Calculated properties

We ran HSE06+D3 on C4F6 (R-3m) (at 1.5 GPa) and found that its lattice parameter along the a axis is 7.402 Å, its unit cell dimension c is 7.808 Å, its theoretical density is 2.179 g/cm^3, its average distance from each atom to its closest neighbor is 1.310 Å, its distance from fluorine to the closest atom in its first coordination shell is 1.340 Å and its longest F bond length in the first coordination shell is 1.340 Å.
We ran DFT-r2SCAN on BiCa4N2SbZn2 (I4/mmm) and found that its lattice parameter along the a axis is 7.109 Å, its unit cell dimension c is 8.096 Å, its theoretical density is 5.275 g/cm^3 and its average distance from each atom to its closest neighbor is 2.460 Å.
When CoMn3Sn4 (P4/mmm) is calculated with DFT-PBEsol, the lattice parameter along the a axis is 3.050 Å, the unit cell dimension c is 14.39 Å, the theoretical density is 8.666 g/cm^3 and the average distance from each atom to its closest neighbor is 2.784 Å.
We ran r²SCAN+D3(BJ) on C4N5Se3 (P-1) (-2% biaxial strain in the (001) plane) and found that its lattice parameter along the a axis is 4.188 Å, its b-axis length is 8.410 Å, its unit cell dimension c is 10.26 Å, its theoretical density is 3.462 g/cm^3, its average distance from each atom to its closest neighbor is 1.475 Å and its distance from carbon to the closest atom in its first coordination shell is 1.317 Å.
We ran DFT-r2SCAN on Sn4C2TeSe (P-6m2) (at 9 GPa) and found that its lattice parameter along the a axis is 3.622 Å, its unit cell dimension c is 13.10 Å, its theoretical density is 7.874 g/cm^3, its average distance from each atom to its closest neighbor is 2.555 Å, its distance from carbon to the closest atom in its first coordination shell is 2.436 Å and its longest C bond length in the first coordination shell is 2.438 Å.
Experiment gives NTa (P-6m2) a = 2.934, c = 2.883 Å (powder XRD refinement). Experiment gives NTa (ε, hexagonal, P-62m) a density of 13800 kg/m³. When theta-NTa (P-6m2) is calculated with DFT-r2SCAN, the lattice parameter along the a axis is 2.941 Å, the unit cell dimension c is 2.889 Å, the theoretical density is 14.96 g/cm^3, the average distance from each atom to its closest neighbor is 2.229 Å and the closest interatomic contact involving tantalum is 2.229 Å.
In experiments on unstrained Hf2Ge (I4/mcm), a = 6.595 Å (polycrystal, powder X-ray diffraction). When Hf2Ge (I4/mcm) (+0.5% uniaxial strain along [001]) is calculated with DFT-r2SCAN, the lattice parameter along the a axis is 6.589 Å, the unit cell dimension c is 5.321 Å, the theoretical density is 12.35 g/cm^3, the average distance from each atom to its closest neighbor is 2.769 Å, the distance from germanium to the closest atom in its first coordination shell is 2.660 Å and the longest Ge bond length in the first coordination shell is 2.823 Å.
When AgBiCuK4Sb (Cm) is calculated with DFT-r2SCAN, the lattice parameter along the a axis is 8.183 Å, the b-axis length is 10.60 Å, the unit cell dimension c is 6.299 Å, the theoretical density is 4.006 g/cm^3, the average distance from each atom to its closest neighbor is 3.075 Å and the interaxial angle β in the conventional cell is 91.81 deg.
We ran DFT-r2SCAN on As4CaLi2Zr (P4mm) (+1.5% biaxial strain in the (110) plane) and found that its lattice parameter along the a axis is 3.810 Å, its unit cell dimension c is 10.75 Å, its theoretical density is 4.737 g/cm^3, its average distance from each atom to its closest neighbor is 2.687 Å, its distance from calcium to the closest atom in its first coordination shell is 2.994 Å and its longest Ca bond length in the first coordination shell is 3.221 Å.
In the lab, unstrained Cu2MnS4Sn (I-42m) shows a = 5.518, c = 10.807 Å (polycrystal). In the lab, unstrained Cu2MnS4Sn (tetragonal, I-42m) shows a density of 4.32 g/cm³ (X-ray density). When stannite Cu2MnS4Sn (I-42m) (+0.5% uniaxial strain along [001]) is calculated with DFT-PBEsol, the lattice parameter along the a axis is 5.408 Å, the unit cell dimension c is 10.74 Å, the theoretical density is 4.537 g/cm^3, the average distance from each atom to its closest neighbor is 2.307 Å, the distance from copper to the closest atom in its first coordination shell is 2.275 Å and the longest Cu bond length in the first coordination shell is 2.275 Å.
When NbRu3VW (P4mm) (-1.6% biaxial strain in the (001) plane) is calculated with DFT-r2SCAN, the lattice parameter along the a axis is 2.870 Å, the unit cell dimension c is 10.58 Å, the theoretical density is 12.01 g/cm^3, the average distance from each atom to its closest neighbor is 2.621 Å, the distance from ruthenium to the closest atom in its first coordination shell is 2.496 Å and the longest Ru bond length in the first coordination shell is 2.991 Å.
When CoMo2 (I4/mcm) (-1.5% uniaxial strain along [110]) is calculated with DFT-r2SCAN, the lattice parameter along the a axis is 5.880 Å, the unit cell dimension c is 4.778 Å, the theoretical density is 10.09 g/cm^3, the average distance from each atom to its closest neighbor is 2.478 Å, the distance from molybdenum to the closest atom in its first coordination shell is 2.506 Å and the longest Mo bond length in the first coordination shell is 3.164 Å.
In the lab, C5H5NO3S (P21/c) shows a = 5.428 Å (single crystal, 298 K, single-crystal X-ray diffraction, on the paper's own axes). We ran HSE06+D3 on C5H5NO3S (P21/c) (at 6 GPa) and found that its lattice parameter along the a axis is 4.856 Å, its b-axis length is 14.25 Å, its unit cell dimension c is 7.531 Å, its theoretical density is 2.173 g/cm^3, its average distance from each atom to its closest neighbor is 1.187 Å and its distance from oxygen to the closest atom in its first coordination shell is 1.434 Å.
We ran DFT-r2SCAN on Hf3PtSb2Zr3 (P-62m) (+2% biaxial strain in the (0001) plane) and found that its lattice parameter along the a axis is 7.947 Å, its unit cell dimension c is 3.632 Å, its theoretical density is 10.43 g/cm^3, its average distance from each atom to its closest neighbor is 2.875 Å, its distance from hafnium to the closest atom in its first coordination shell is 2.690 Å and its longest Hf bond length in the first coordination shell is 2.690 Å.
We ran DFT-PBEsol on Ni4Pd3Pt (I4/mmm) (-3% biaxial strain in the (001) plane) and found that its lattice parameter along the a axis is 3.658 Å, its unit cell dimension c is 14.80 Å, its theoretical density is 12.56 g/cm^3, its average distance from each atom to its closest neighbor is 2.586 Å, its distance from palladium to the closest atom in its first coordination shell is 2.586 Å and its longest Pd bond length in the first coordination shell is 2.606 Å.
We ran DFT-r2SCAN on AlAs2Ga3P2 (R3m) and found that its lattice parameter along the a axis is 3.933 Å, its unit cell dimension c is 38.54 Å, its theoretical density is 4.322 g/cm^3 and its average distance from each atom to its closest neighbor is 2.386 Å.
Measurements on unstrained In3Ru (P42/mnm) find a = 6.995, c = 7.236 Å (powder X-ray diffraction). We ran DFT-HSE06 on In3Ru (P42/mnm) (-0.75% biaxial strain in the (110) plane) and found that its lattice parameter along the a axis is 6.998 Å, its unit cell dimension c is 7.211 Å, its theoretical density is 8.380 g/cm^3, its average distance from each atom to its closest neighbor is 2.658 Å, its distance from indium to the closest atom in its first coordination shell is 2.635 Å and its longest In bond length in the first coordination shell is 2.765 Å.
When AgCuMgZn6 (Cm) (+1.5% biaxial strain in the (010) plane) is calculated with DFT-r2SCAN, the lattice parameter along the a axis is 8.803 Å, the b-axis length is 3.845 Å, the unit cell dimension c is 8.293 Å, the theoretical density is 7.362 g/cm^3, the average distance from each atom to its closest neighbor is 2.667 Å and the distance from magnesium to the closest atom in its first coordination shell is 2.743 Å.
When AgGaO8Se2 (C2/m) (+2.4% uniaxial strain along [001]) is calculated with DFT-HSE06, the lattice parameter along the a axis is 8.302 Å, the b-axis length is 5.386 Å, the unit cell dimension c is 7.777 Å, the theoretical density is 4.431 g/cm^3, the average distance from each atom to its closest neighbor is 1.715 Å and the distance from gallium to the closest atom in its first coordination shell is 1.935 Å.
When Fe2Ru2V3 (C2/m) (spins parallel) is calculated with DFT-PBEsol, the lattice parameter along the a axis is 7.114 Å, the b-axis length is 4.107 Å, the unit cell dimension c is 6.370 Å, the theoretical density is 8.970 g/cm^3 and the average distance from each atom to its closest neighbor is 2.438 Å.
When Ag2O7Te2 (Imma) is measured, a = 7.266, b = 10.143, c = 7.602 Å (on the paper's own axes). When weberite-type Ag2O7Te2 (-1.5% biaxial strain in the (001) plane) is calculated with DFT-r2SCAN, the lattice parameter along the a axis is 7.182 Å, the b-axis length is 10.06 Å, the unit cell dimension c is 7.723 Å, the theoretical density is 6.937 g/cm^3, the average distance from each atom to its closest neighbor is 1.990 Å and the distance from silver to the closest atom in its first coordination shell is 2.392 Å.
When O3PbRu (P21/m) (at 6 GPa) is calculated with HSE06+D3, the lattice parameter along the a axis is 6.351 Å, the b-axis length is 3.126 Å, the unit cell dimension c is 6.459 Å, the theoretical density is 9.574 g/cm^3, the average distance from each atom to its closest neighbor is 2.018 Å and the distance from lead to the closest atom in its first coordination shell is 2.307 Å.
We ran r²SCAN+D3(BJ) on HfSe2SnTe2 (Pm) (-3% biaxial strain in the (001) plane) and found that its lattice parameter along the a axis is 6.779 Å, its b-axis length is 3.714 Å, its unit cell dimension c is 13.49 Å, its theoretical density is 6.945 g/cm^3, its average distance from each atom to its closest neighbor is 2.736 Å and its distance from selenium to the closest atom in its first coordination shell is 2.577 Å.
We ran DFT-r2SCAN on AgAlCuPt (Pmmm) (+1.6% biaxial strain in the (001) plane) (remark: doubtful) and found that its lattice parameter along the a axis is 3.610 Å.